| Compound | Symmetry | System | Method | Remark | Calculated band gap [eV] | observed |
|---|---|---|---|---|---|---|
| Bi2O2Se | I4/mmm, no. 139 | +1.5% uniaxial strain along [100] | OFR2 | - | 0.42 | - |
| bcc SF6 | - | at 2 GPa | GW (G0W0 from HSE06) | - | 13.34 | - |
| CaCuZn2Se4 | I-42m, no. 121 | -1.2% uniaxial strain along [110] | DFT (r2SCAN) | - | 0.00 | - |
| ZnI2 | R-3m, no. 166 | - | HSE06+D3(BJ) | - | 2.75 | ZnI2 (I41/acd): band gap 4.75 eV |
| InAl5P2As4 | P3m1 | -0.5% biaxial strain in the (0001) plane | r2SCAN+D3(BJ) | - | 0.97 | - |
| YRuPO | P4/nmm | - | hybrid DFT (HSE06) | - | 0.00 | - |
| Pb2HgS2Cl2 | C2/m, no. 12 | - | GLLB-SC | - | 3.45 | - |
| NiAgPd2Au2 | P3m1, no. 156 | - | DFT (r2SCAN) | - | 0.00 | - |
| M'-type YTaO4 | - | - | HSE06@PBE | - | 5.96 | optical gap 5.1 eV (at an unstated temperature, from absorption and luminescence, on a powder) |
| Pb3Ti2O5F4 | I4/mmm | - | rSCAN | - | 2.02 | - |
| Ag2CuAsS4 | Aem2, no. 39 | - | DFT-PBEsol | - | 0.00 | - |
| Pb2MgZnS4 | Pm, no. 6 | on the lattice of Pb2MgZnSe4 | DFT (LDA) | doubtful: a control may not isolate what it is meant to, or may not be quite as described | 1.85 | - |
| Ni3Sn | P63/mmc | at 2 GPa | OFR2 | - | 0.00 | Ni3Sn (P63/mmc) at ambient pressure: band gap 0 eV (metallic, no gap) |
| C4Cl6 | R-3m | at 4.5 GPa | TASK | - | 4.55 | - |
| SrIrCo | Imma, no. 74 | - | AM05 | - | 0.00 | - |
| Ni2PtMn | Pmmm | - | DFT (r2SCAN) | doubtful | 0.00 | - |